Fe3Si2O8 (P2_1/c, no. 14)
functional: r2SCAN
incompressibility: 130 GPa

Hf3InN2 (P6_3/mmc, no. 194)
functional: r2SCAN
incompressibility: 184 GPa

Hf5Sc5Ge6 (Amm2, no. 38)
functional: r2SCAN
incompressibility: 117 GPa

Rh2Sr3O7 (Ccce, no. 68)
functional: r2SCAN
incompressibility: 146 GPa

bcc Fe
functional: r²SCAN+rVV10
incompressibility: 183 GPa
observed: bulk modulus = 173 GPa (single crystal, from single-crystal elastic constants)

In7Te10 (R32, no. 155)
functional: r²SCAN+rVV10
incompressibility: 20 GPa

Ga3Pd2Sm (P6/mmm, no. 191)
functional: r2SCAN
incompressibility: 122 GPa

anilite Cu7S4
functional: r2SCAN
incompressibility: 90 GPa

Ru4U2Y3 (C2/m, no. 12)
functional: r2SCAN
incompressibility: 105 GPa

ZnBaF4 (Cmc2_1, no. 36)
functional: r²SCAN+rVV10
incompressibility: 63 GPa

Si2TeS2 (Cc, no. 9)
functional: r²SCAN+rVV10
incompressibility: 11 GPa

MgCuAgSiS4 (Pc, no. 7)
functional: r2SCAN
incompressibility: 71 GPa

Mn2GeO4 (Fd-3m, no. 227)
functional: r²SCAN+U
incompressibility: 173 GPa
observed: Mn2GeO4 (olivine, Pnma): bulk modulus = 123 GPa (powder, 300 K, high-pressure synchrotron x-ray diffraction)

OsSbSe (P21/c)
functional: r2SCAN
incompressibility: 146 GPa

fergusonite LaNbO4 (C2/c)
functional: r²SCAN+rVV10
incompressibility: 123 GPa
observed: bulk modulus = 111 GPa

TaCu3Te2S2 (Cmm2, no. 35)
functional: r²SCAN+rVV10
incompressibility: 43 GPa

Ti7TaN8 (Fm-3m)
functional: r2SCAN
incompressibility: 302 GPa

MnMg2AsO6 (P1, no. 1)
functional: r²SCAN+U
incompressibility: 178 GPa

MgMn3Cr8O16 (P-4m2)
functional: r²SCAN+U
incompressibility: 187 GPa

SnHgAg2TeS3 (Cm, no. 8)
functional: r²SCAN+rVV10
incompressibility: 46 GPa

MnNi2In4 (P4/mmm)
functional: r2SCAN
incompressibility: 98 GPa

Pb2AuRb (Cmcm, no. 63)
functional: r2SCAN
incompressibility: 24 GPa

foordite (Nb2SnO6)
functional: r²SCAN+rVV10
incompressibility: 114 GPa

Rb2TiO3 (Cmce)
functional: r2SCAN
incompressibility: 35 GPa